| Compound | Space group | Case | Theory | Remark | Static dielectric constant | lab value |
|---|---|---|---|---|---|---|
| defect chalcopyrite ZnGa2Se4 | I-4 | - | PBEsol | - | 11 | - |
| A-type lutetia | P-3m1, trigonal | - | PBE | doubtful | 21 | Lu2O3 (Ia-3): static permittivity = 12.9 (293 K, at 0.5 to 1.5 MHz) |
| tetragonal Li<sub>2</sub>Be<sub>2</sub>CS | P4mm, tetragonal | - | PBE | - | 21 | - |
| Zn2SSe | P-4m2 | -1.5% biaxial strain in the (110) plane | PBE | - | 10 | - |
| hexagonal AlAs (aluminum arsenide) | P6<sub>3</sub>mc, hexagonal | on the lattice of AlP | PBEsol | - | 11 | unstrained AlAs (zincblende, F-43m): static permittivity = 10.06 |
| cubic sodium selenoantimonate | - | +1.2% biaxial strain in the (001) plane | PBE | doubtful | 18 | - |
| rhombohedral PbSrF<sub>4</sub> | R-3m, rhombohedral | - | PBEsol | - | 16 | - |
| rhombohedral BAlNP | R3m, rhombohedral | +2% biaxial strain in the (0001) plane, other dimensions held | PBEsol | - | 10 | - |
| tetragonal CSi<sub>9</sub> | I-4, tetragonal | - | PBEsol | doubtful | 15 | - |
| tetragonal Al<sub>5</sub>P<sub>2</sub>As<sub>3</sub> | I-4m2, tetragonal | - | PBEsol | - | 11 | - |
| tetragonal ScInAl<sub>2</sub>N<sub>4</sub> | I-4, tetragonal | -3% biaxial strain in the (001) plane | PBEsol | - | 11 | - |
| MgZnO2 | R-3m | +1% uniaxial strain along [0001] | r2SCAN | - | 16 | - |
| HfO2 | P42/nmc | - | PBE | - | 137 | HfO2 (phase not stated): static permittivity = 25 (298 K) |
| La2Cl3I3 | Amm2 | +1.5% uniaxial strain along [100], other dimensions held | PBE+D3(BJ) | - | 12 | - |
| tetragonal Cd<sub>2</sub>MgSSe<sub>2</sub> | I-4m2, tetragonal | - | r2SCAN | - | 8 | - |
| rhombohedral Sc<sub>2</sub>O<sub>3</sub> (scandia) | R-3c, rhombohedral | - | PBEsol | - | 20 | Sc2O3 (phase not stated): static permittivity = 14 (single crystal, 298 K, 50 Hz to 50 kHz) |
| zinc-blende aluminum nitride | - | +0.8% biaxial strain in the (001) plane | PBEsol | - | 9 | AlN (F-43m): static permittivity = 8.07 (film, from the ellipsometric dielectric function) |
| chalcopyrite magnesium silicon nitride | - | - | PBEsol | - | 9 | MgSiN2 (Pna21): static permittivity = 10 (powder) |
| CdZnTe2 | P-4m2 | -3% biaxial strain in the (001) plane, other dimensions held | PBE | doubtful | 12 | - |
| tetragonal RbMgScN<sub>2</sub> | P-4m2, tetragonal | - | PBE | - | 12 | - |
| Li2CaGeO4 | I-42m | - | PBEsol | - | 10 | - |
| Mg2C | Fm-3m | -3.6% uniaxial strain along [001] | PBEsol | - | 16 | - |
| tetragonal AlBN<sub>2</sub> | P-4m2, tetragonal | -2.4% biaxial strain in the (001) plane | LDA | - | 9 | - |
| GaAs | F-43m | on the lattice of GaP | PBEsol | - | 13 | unstrained GaAs (zinc blende, F-43m): static permittivity = 13.18 (300 K) |